Computed values

Formula, Space group, Case, Method, Remark, Cell volume per atom [Å³ per atom], experiment
CrFe₂Pd₂ intermetallic, I4/mmm, under 4.5 GPa, GGA-PBEsol, doubtful, 12.2, -
platinum(II) bromide (PtBr₂), P2₁/c, -, r2SCAN meta-GGA, -, 28.9, -
tin lead silicide (Sn₂PbSi), I4̄2d, +2% uniaxial strain parallel to [110], optB88-vdW, -, 34.4, -
PtCu intermetallic, P4mm, -, OFR2, -, 13.3, -
lithium metal (Li), Im3̄m, +2.4% uniaxial strain parallel to [001], PET-OMAD-S (machine-learned potential), -, 20.2, "unstrained Li (Im-3m): volume 21.05 Å³/atom (20 K, diffraction)"
Au₄Sn intermetallic, I4̄2m, -, r2SCAN meta-GGA, -, 21.7, -
LiAgIn₂ intermetallic, Fm3̄m, -, r2SCAN+SOC, -, 19.7, -
BaZnIn₃ intermetallic, I4̄m2, -, PET-MAD-S 1.6 (machine-learned potential), -, 27.8, -
HfTiSe2Te2, Pm, +1.5% biaxial strain in the (100) plane, rVV10, -, 27.5, -
WMoGa intermetallic, I4mm, -, PET-OMat-S (machine-learned potential), -, 15.7, -
TiAu₄ intermetallic, I4/m, (110) in-plane biaxial strain of +2.4%, r2SCAN+D3(BJ)-ATM, -, 17.1, -
Fr2PdH6, Fm-3m, at 2 GPa, r2SCAN+SOC, -, 19.0, -
Rb2LiOCl, P4/mmm, -, PET-MAD-S 1.6 (machine-learned potential), -, 23.8, -
In₃TlH₄Te₄, P1, -, HSE06+D3(BJ), -, 26.4, -
Rh₄As₄Se₃S, R3, -, r2SCAN meta-GGA, -, 17.4, -
Ni2Ge, P63/mmc, +1% biaxial strain in the (0001) plane, DFT-LDA, -, 11.3, -